1. In2CaN2 (R-3m): r²SCAN+rVV10 cell volume per atom 16.1 Å³/atom
2. CuPt9CsSiAs2 (Pmma): DFT (r2SCAN) cell volume per atom 18.3 Å³/atom
3. ordered TlGa0.5Al0.5Te2 (I-42m): r²SCAN+rVV10 cell volume per atom 30.8 Å³/atom
4. Y4Lu2Li2N7 (R3m): DFT (r2SCAN) cell volume per atom 13.2 Å³/atom
5. TcRu (Pmma): DFT (r2SCAN) cell volume per atom 13.8 Å³/atom
6. SrCoSiH (P4/nmm): DFT (r2SCAN) cell volume per atom 16.6 Å³/atom
7. lithium fluoride: DFT (r2SCAN) cell volume per atom 7.9 Å³/atom; vs experimental value: volume = 8.17 Å³/atom (diffraction)
8. MgP8Te (P21/m): r²SCAN+rVV10 cell volume per atom 23.2 Å³/atom